At the MACE-MPA-0 (machine-learned potential) level, Bi2ScAlO6 (P4/mmm) (remark: without LO-TO splitting) shows a highest phonon wavenumber at q = 0 (without LO–TO splitting) of 700 1/cm.

At the DFT-PBEsol level, WRuIrCo (Pmmm) (-0.75% uniaxial deformation along [100]) shows a maximum distance from Ir to its first-shell neighbors of 2.677 Å and an average Poisson strain of 0.257 %.

According to PET-MAD-S 1.6 (machine-learned potential), Cd6S5Se (P3m1) has a K_0 of 59 GPa.

At the PET-MAD-S 1.6 (machine-learned potential) level, YTlTe2 (I4/mcm) (remark: without LO-TO splitting) shows a highest phonon wavenumber at q = 0 (without LO–TO splitting) of 191 1/cm.

According to DFT (LDA), ZrSiO4 (Pnc2) (on the lattice of ZrTiO4) (remark: doubtful) has a hole conductivity effective mass (directional harmonic mean) of 2.307 m_0.

At the PBE+D3(BJ) level, GeSnO4 (P2_1/c) (biaxially strained by +0.8% in the (001) plane) shows a calculated VBM–CBM gap of 0.70 eV.

At the DFT-PBEsol level, WC (Cmcm) (-3.6% uniaxial strain along [100]) shows a cell volume per atom of 10.9 Å³ per atom. Experimentally, unstrained WC (P-6m2) has a volume of 10.32 Å³/atom (diffraction).

At the MACE-MPA-0 (machine-learned potential) level, PdIr3GeSi (Pmma) shows a modulus of rigidity (Hill average) of 66.61 GPa, a Hill-averaged Young's modulus of 183.0 GPa, a ν_H of 0.374, a longitudinal sound speed in the polycrystalline material of 4.698 km s⁻¹, a transverse elastic wave velocity in the polycrystal of 2.111 km s⁻¹ and a θ_D^el of 290.6 K.